| compound | symmetry | system | experimental value | theory | result |
|---|---|---|---|---|---|
| NiAl2 | C2/m | - | - | PBEsol | unit cell dimension a 12.80 angstrom; b-axis length 2.837 angstrom; c-axis length 4.445 angstrom; density 4.720 g cm⁻³; mean NN distance 2.478 angstrom; lattice parameter β (conventional cell) 100.9 deg |
| Cs2FCl | R-3m | -1.2% biaxial strain parallel to (0001) | - | r²SCAN | unit cell dimension a 4.484 angstrom; c-axis length 23.21 angstrom; density 3.948 g cm⁻³; mean NN distance 3.150 angstrom; shortest Cl–X distance (X in the first shell) 3.423 angstrom; longest center-to-vertex distance in the Cl coordination polyhedron 3.423 angstrom |
| epsilon-Cu3Sn | Pmmn | - | a = 4.32, b = 5.49, c = 4.74 Å (diffraction, on the paper's own axes), density = 8.9 g/cm³ (orthorhombic Cu3Ti type) | PBEsol | unit cell dimension a 4.264 angstrom; b-axis length 5.443 angstrom; c-axis length 4.776 angstrom; density 9.269 g cm⁻³; mean NN distance 2.598 angstrom; shortest Sn–X distance (X in the first shell) 2.694 angstrom |
| AlIn3SbAs3 | R3m | - | - | PBEsol | unit cell dimension a 8.607 angstrom; c-axis length 10.59 angstrom; density 5.262 g cm⁻³; mean NN distance 2.571 angstrom |
| HgCdSeTe | Amm2 | - | - | PBEsol | unit cell dimension a 5.578 angstrom; b-axis length 5.688 angstrom; c-axis length 6.675 angstrom; density 8.147 g cm⁻³; mean NN distance 2.745 angstrom |
| Ni4GeAs8 | I41/a | - | - | PBE | unit cell dimension a 11.65 angstrom; c-axis length 6.692 angstrom |
| Cs2Pb2Cl3Br3 | Pmmm | +0.8% uniaxial deformation along [010] | - | PBEsol | unit cell dimension a 5.584 angstrom; b-axis length 5.942 angstrom; c-axis length 11.50 angstrom; density 4.467 g cm⁻³; mean NN distance 3.087 angstrom; shortest Cl–X distance (X in the first shell) 2.788 angstrom |
| Cu2In2S3Se | C2 | +1% uniaxial deformation along [010] | - | PBEsol | unit cell dimension a 12.43 angstrom; b-axis length 5.607 angstrom; c-axis length 5.525 angstrom; density 5.119 g cm⁻³; mean NN distance 2.347 angstrom; shortest In–X distance (X in the first shell) 2.494 angstrom |
| Gd2Ir5B4 | Pbam | - | - | PBE+U | unit cell dimension a 9.230 angstrom; b-axis length 9.810 angstrom; c-axis length 3.279 angstrom |
| PdCoOS | R3m | +1.2% uniaxial deformation along [0001] | - | PBEsol | unit cell dimension a 3.003 angstrom; c-axis length 19.30 angstrom; density 7.054 g cm⁻³; mean NN distance 2.025 angstrom; shortest O–X distance (X in the first shell) 1.994 angstrom; longest center-to-vertex distance in the O coordination polyhedron 2.006 angstrom |
| ScNbCS | R3m | - | - | r²SCAN | unit cell dimension a 3.347 angstrom; c-axis length 17.80 angstrom; density 5.250 g cm⁻³; mean NN distance 2.334 angstrom |
| In4Ga2As3Sb3 | C2 | +2.4% uniaxial deformation along [001] | - | r²SCAN | unit cell dimension a 18.32 angstrom; b-axis length 6.168 angstrom; c-axis length 6.332 angstrom; density 5.516 g cm⁻³; mean NN distance 2.596 angstrom; shortest Ga–X distance (X in the first shell) 2.498 angstrom |
| Ni3BP | Cmcm | - | - | PBE | unit cell dimension a 2.643 angstrom; b-axis length 10.72 angstrom; c-axis length 7.317 angstrom |
| BiI3 | P-31m | - | a = 7.5, c = 6.9 Å (bimolecular hexagonal cell, electron diffraction); BiI3 (hexagonal, R-3): density = 5.78 g/cm³ (298 K) | PBE+D3(BJ) | unit cell dimension a 7.510 angstrom; c-axis length 6.926 angstrom; density 5.789 g cm⁻³; mean NN distance 3.095 angstrom |
| In2TeS | R-3m | - | - | PBEsol | unit cell dimension a 4.168 angstrom; c-axis length 20.05 angstrom; density 6.430 g cm⁻³; mean NN distance 2.882 angstrom; shortest Te–X distance (X in the first shell) 3.036 angstrom; longest center-to-vertex distance in the Te coordination polyhedron 3.036 angstrom |
| InGa3PAs3 | Pm | - | - | PBEsol | unit cell dimension a 7.001 angstrom; b-axis length 4.033 angstrom; c-axis length 7.013 angstrom; density 5.156 g cm⁻³; mean NN distance 2.434 angstrom; lattice parameter β (conventional cell) 109.5 deg |